Simulation summary

When CuYSe₂ in P3m1 is calculated with r2SCAN+SOC, the volume is 27 Å³ per atom.
As measured, TeO2 (P41212) has a volume of 14.70 Å³/atom (diffraction). We ran r2SCAN+D3(BJ) on TeO2 in P42/mbc and found that its volume is 16 Å³ per atom.
When CrWN2 in Pmm2 is calculated with DFT-PBEsol, the volume is 9 Å³ per atom.
Experimentally, SiO2 (P3221) has a volume of 12.57 Å³/atom (diffraction). When α-quartz SiO2 in P3221 is calculated with DFT-PBEsol, the volume is 13 Å³ per atom.
When RuPdO₂ in R3̄m is calculated with vdW-DF3-opt1, the volume is 11 Å³ per atom.
When BaLa₂Ag in P4mm is calculated with DFT-r2SCAN, the volume is 37 Å³ per atom.
When LaAsO₄ in I4₁/amd is calculated with r2SCAN+rVV10, the volume is 15 Å³ per atom.
When YRh₄CuGa₂ in P4/mmm is calculated with DFT-r2SCAN, the volume is 15 Å³ per atom.